DFT results

zinc hexafluorostannate (ZnSnF₆) [R3̄]; AM05 (remark: doubtful: it relaxed to a cell whose proportions differ from the given one's by over 8%; without LO-TO splitting); highest-frequency Γ mode without LO–TO splitting: 569 cm⁻¹
scandium digermanide (ScGe₂) [Cmcm], (001) biaxial strain, ε = -1%; r2SCAN (remark: without LO-TO splitting); highest-frequency Γ mode without LO–TO splitting: 276 cm⁻¹
V₂In [I4/mmm], (001) biaxial strain, ε = -1%; r2SCAN (remark: without LO-TO splitting); highest-frequency Γ mode without LO–TO splitting: 307 cm⁻¹
2H-carborundum, [112̄0], [11̄00] shear strain component = +2.25%; r2SCAN (remark: without LO-TO splitting); highest-frequency Γ mode without LO–TO splitting: 847 cm⁻¹ [experimental value: unstrained SiC (3-layer polytype, F-43m): highest zone-centre phonon 795 cm⁻¹ (Raman)]
delafossite YCuO₂ [R3̄m]; PBEsol (remark: without LO-TO splitting); highest-frequency Γ mode without LO–TO splitting: 675 cm⁻¹
MgZn₃Te₄ [P4̄m2]; PBEsol (remark: without LO-TO splitting); highest-frequency Γ mode without LO–TO splitting: 291 cm⁻¹
HfTi₂Pt₄P₄ [I4̄2m]; PET-MAD-S 1.6 (machine-learned potential) (remark: without LO-TO splitting); highest-frequency Γ mode without LO–TO splitting: 345 cm⁻¹
Na₂InGaS₄ [I4̄], constrained to the Na₂InGaSe₄ lattice; r2SCAN (remark: without LO-TO splitting); highest-frequency Γ mode without LO–TO splitting: 322 cm⁻¹